DFT results

With DFT (PBEsol), we obtain for TiNbCAs (R3m) a basal-plane resistivity scaling figure of merit (ρ_0λ) of 19.87 10⁻¹⁶ Ω m² and a c-axis resistivity–mean free path product of 60.29 10⁻¹⁶ Ω m². Calculations on In2PSb (P-4m2) (+2.4% shear strain between [100] and [001]) with PET-OMat-S (machine-learned potential) yield an E_strain of 1.801 meV/atom and a shear component of the stress tensor of 0.742 GPa. Calculations on β′-MgAg with SevenNet-l3i5 (machine-learned potential) yield an isotropic shear modulus μ (Hill approximation) of 13.23 GPa, an E_VRH of 37.07 GPa, a stiffness matrix element C11 of 69.66 GPa, a stiffness matrix element C12 of 59.03 GPa, a stiffness matrix element C44 of 23.94 GPa and a Hill-averaged Poisson ratio of 0.401. When it is measured, the C11 is 83.8 GPa (beta', single crystal, 300 K), the C12 is 57.65 GPa (beta', single crystal, 200 K) and the C44 is 47.55 GPa (single crystal, 300 K, ultrasonic pulse-echo). With DFT (PBEsol), we obtain for Mn2PtNi intermetallic (Cmmm) a ΔE_f of -0.04 eV per atom. With DFT (PBEsol), we obtain for YInOSe (R3m) a conduction-band effective mass of 0.55 m_e. With PW91+U, we obtain for monoclinic ZrO2 (remark: doubtful) a hole effective mass (harmonic mean over directions) of 2.507 m_e. With HSE06 hybrid DFT, we obtain for SiGe (P3m1) (+2% uniaxial strain along [0001]) a theoretical band gap of 0.98 eV. In the lab, Si0.5Ge0.5 (alloy, amorphous) shows an optical gap of 1.45 eV (film, hydrogenated a-Si,Ge:H, about 50 at.% Ge, glow discharge, Tauc plot). With r2SCAN+D3(BJ)-ATM, we obtain for B6N5P (Cm) (+2% biaxial strain in the (010) plane) a conduction-band effective mass of 0.47 m_e. Calculations on Ta2O5 (I4/mmm) (at 7.5 GPa) with DFT (PBEsol) yield a unit-cell edge length a of 5.221 Å, a unit-cell parameter c of 9.248 Å, a ρ of 5.822 g cm⁻³, a mean nearest-neighbor separation of 1.880 Å, a shortest O–X distance (X in the first shell) of 1.849 Å and a maximum first-shell bond length around oxygen of 1.903 Å. Experimentally, Ta2O5 (phase not stated) at ambient pressure has a density of 7.8 g/cm³. Calculations on barium aluminum tantalum oxide (Ba2AlTaO6) (Fm-3m) with HSE06@PBE yield a theoretical band gap of 5.46 eV. Calculations on InAlPSb (P3m1) with DFT (PBEsol) yield a volume per atom of 27.2 Å^3/atom. With GLLB-SC, we obtain for spinel CdAl2O4 (-0.8% uniaxial strain along [001]) a theoretical band gap of 5.05 eV. Calculations on CoAlO3 (R-3) with GW (G₀W₀@PBE) yield a theoretical E_g (direct) of 2.345 eV. Calculations on molybdenum niobium sulfide (MoNbS4) (Cmmm) with PET-OMat-S (machine-learned potential) (remark: without LO-TO splitting) yield a highest Γ-point phonon frequency of 441 cm⁻¹. With DFT (PBE), we obtain for ScBiAl2O6 (R3) a hole effective mass (harmonic mean over directions) of 1.741 m_e. With DFT (PBEsol), we obtain for indium gallium sulfide (InGaS2) (P-6m2) (on the lattice of InGaSe2) a conduction-band effective mass of 0.15 m_e. With PET-OMat-S (machine-learned potential), we obtain for TiNbMo2 intermetallic (Imm2) (+1.6% uniaxial strain along [100]) a volume per atom of 16.6 Å^3/atom. Calculations on HfGeSi2O8 (P2) with r2SCAN meta-GGA yield an energy relative to the C222 ordering of -13.44 meV/atom. With r2SCAN meta-GGA, we obtain for TiVGa5 intermetallic (Pmc21) a unit-cell edge length a of 2.722 Å, a unit-cell edge length b of 8.988 Å, a unit-cell parameter c of 9.000 Å, a ρ of 6.748 g cm⁻³, a mean nearest-neighbor separation of 2.665 Å and a shortest V–X distance (X in the first shell) of 2.639 Å. With CHGNet 0.3.0 (machine-learned potential), we obtain for La2FeAlO6 (R-3) a volume per atom of 11.8 Å^3/atom. With DFT (PBE), we obtain for HfZrGe2O8 (P2) (on the lattice of HfZrTi2O8) a conduction-band effective mass of 0.60 m_e. With r2SCAN meta-GGA, we obtain for In6AlPAs6 (Cm) (-1% biaxial strain in the (010) plane) a volume per atom of 26.8 Å^3/atom. Calculations on InGa5As5Sb (P3m1) with MACE-MPA-0 (machine-learned potential) yield a ΔE_f of -0.28 eV per atom. With non-SCC DFTB (tight binding), we obtain for Si2C3 (R3m) (at 3 GPa) (remark: doubtful: it relaxed to a cell whose proportions differ from the given one's by over 8%) a volume per atom of 10.4 Å^3/atom. With rigid-ion Morse (force field), we obtain for calcium zirconium titanium oxide (Ca2ZrTiO6) (I4/m) a lowest zone-center optical phonon frequency (negative if imaginary) of -138.5 cm⁻¹. Calculations on W4SeS7 (Cm) (-1.6% biaxial strain in the (100) plane) with PBE+D3(BJ) (remark: doubtful) yield a conduction-band effective mass of 0.46 m_e. With DFT (PBE), we obtain for scandium indium nitride (Sc2InN3) (I4/mmm) (-1.5% uniaxial strain along [001]) (remark: without LO-TO splitting) a highest Γ-point phonon frequency of 578 cm⁻¹. Calculations on Al3GaN4 (Pm-3m) (at 9 GPa) with HSE06@PBE yield a theoretical band gap of 3.48 eV. Experiment gives Al3GaN4 (alloy, P63mc) a band gap of 5.2 eV (film, doped, 295 K, photoluminescence). With PW91, we obtain for RbLiGe2Cl6 (P4/mmm) (at 3 GPa) a conduction-band effective mass of 0.08 m_e. With rev-vdW-DF2, we obtain for TiMoTe4 (P-6m2) a unit-cell edge length a of 3.622 Å, a unit-cell parameter c of 13.77 Å, a ρ of 6.942 g cm⁻³, a mean nearest-neighbor separation of 2.756 Å, a shortest Ti–X distance (X in the first shell) of 2.765 Å and a maximum first-shell bond length around titanium of 2.765 Å. With rev-vdW-DF2, we obtain for Ga4TeSe2S (Cm) (-2.4% biaxial strain in the (001) plane) a unit-cell edge length a of 10.65 Å, a unit-cell edge length b of 6.195 Å, a unit-cell parameter c of 7.678 Å, a ρ of 5.287 g cm⁻³, a mean nearest-neighbor separation of 2.517 Å and a shortest Se–X distance (X in the first shell) of 2.447 Å. Calculations on Na4TaO4 (I4/m) with SevenNet-0 (machine-learned potential) yield a B_0 of 41 GPa.